Formula, Space group, System, Theory, Remark, Result, experimental value
SrHf3O6, P4/mmm, -, r²SCAN, -, average DOS within approximately ±0.2 eV of the Fermi level 0.498 states/eV per atom, -
GaBNSb, Pmm2, -, GGA-PBE, -, average DOS within approximately ±0.2 eV of the Fermi level 0.184 states/eV per atom; average Fermi velocity 8.235 10⁵ m/s, -
PtNi3GeSi3, Pm, "biaxial ε_∥ = -1%, (010) plane", GGA-PBEsol, -, average DOS within approximately ±0.2 eV of the Fermi level 0.299 states/eV per atom, -
fluorite-type CoSi2, Fm-3m, "biaxial ε_∥ = -0.8%, (001) plane", rev-vdW-DF2, -, average DOS within approximately ±0.2 eV of the Fermi level 0.350 states/eV per atom; average Fermi velocity 7.315 10⁵ m/s; total energy per atom referenced to zero strain 1.008 meV atom⁻¹; mean biaxial stress (tension positive) -1.636 GPa, -
GeSSe, -, nanosheet, LDA (VWN), -, average DOS within approximately ±0.2 eV of the Fermi level 0.185 states/eV per atom, -
Sr2TiNbO6, P4/mmm, "biaxial ε_∥ = +2.4%, (100) plane", r²SCAN, -, average DOS within approximately ±0.2 eV of the Fermi level 0.228 states/eV per atom; total energy per atom referenced to zero strain 14.65 meV atom⁻¹; mean biaxial stress (tension positive) 7.769 GPa, -
TaNbAsP, Imm2, "biaxial ε_∥ = -2.4%, (010) plane", GGA-PBE, -, average DOS within approximately ±0.2 eV of the Fermi level 0.142 states/eV per atom; total energy per atom referenced to zero strain 16.52 meV atom⁻¹; mean biaxial stress (tension positive) -6.810 GPa, -
FeCSe3, R-3c, -, GGA-PBE, -, average DOS within approximately ±0.2 eV of the Fermi level 0.443 states/eV per atom; spin polarization near the Fermi level 9.24 %; highest spin moment of any atom 1.460 Bohr magnetons, -
cubic NbN, -, -, GGA-PBE, -, average DOS within approximately ±0.2 eV of the Fermi level 0.463 states/eV per atom; average Fermi velocity 8.386 10⁵ m/s; polycrystalline shear modulus in the Voigt-Reuss-Hill approximation 132.7 GPa; E_Hill 348.4 GPa; elastic stiffness c11 667.4 GPa; elastic stiffness c12 131.9 GPa, "shear modulus 165 GPa (Voigt average of elastic constants measured by neutron scattering), Young's modulus 400 GPa (sound velocity), C11 608 GPa (295 K, neutron scattering), C12 134 GPa (295 K, neutron scattering)"
SnCuO2, P4mm, -, PBEsol+D3(BJ), -, average DOS within approximately ±0.2 eV of the Fermi level 0.397 states/eV per atom; average Fermi velocity 3.465 10⁵ m/s, -
Hf3Mo3Sn2, R32, "+2.4% biaxial strain in the (11-20) plane, other dimensions held", MS2, -, average DOS within approximately ±0.2 eV of the Fermi level 0.997 states/eV per atom, -
BaHf3O6, P4/mmm, -, GGA-PBEsol, -, average DOS within approximately ±0.2 eV of the Fermi level 0.497 states/eV per atom, -
GaAlNSb, P3m1, -, r²SCAN, -, average DOS within approximately ±0.2 eV of the Fermi level 0.313 states/eV per atom, -
HfZrVN3, P3m1, "(0001) in-plane biaxial strain of -2.4%, no out-of-plane cell relaxation", revTPSS, doubtful, average DOS within approximately ±0.2 eV of the Fermi level 0.463 states/eV per atom, -
RuCo5, Amm2, -, WC, -, average DOS within approximately ±0.2 eV of the Fermi level 1.176 states/eV per atom; spin polarization near the Fermi level -9.49 %; highest spin moment of any atom 1.695 Bohr magnetons, -
LaRu3As2, P6/mmm, -, GGA-PBEsol, -, average DOS within approximately ±0.2 eV of the Fermi level 0.660 states/eV per atom, -